Computed values

Ba3V2O8 (R-3m) by r²SCAN → computed VBM–CBM gap 4.18 eV; vs observed: band gap = 3.8 eV (powder, diffuse reflectance)
Mg2TeSe (P-4m2), temperature: 300, mass of: Mg, mass: 65.4 by Boltzmann equation in r2SCAN, with Mg's mass set to 65.4 → directionally averaged κL at 300 K from the r2SCAN phonon BTE with one element's mass altered 10.76 W/m-K, phonon thermal conductivity κph in the highest-κ direction at 300 K, from the Boltzmann equation with r2SCAN and a modified mass for one element 11.32 W/m-K, lowest directional κL at 300 K (r2SCAN, phonon BTE, mass of one element altered) 9.65 W/m-K, κ_lat anisotropy ratio (max/min) at 300 K from the r2SCAN phonon BTE with mass substitution on a single element 1.17, isotopically pure average lattice thermal conductivity at 300 K (r2SCAN, BTE, one element's mass changed) 11.20 W/m-K, mean relative phonon linewidth at 300 K (BTE, r2SCAN, one element's mass changed) 0.91 %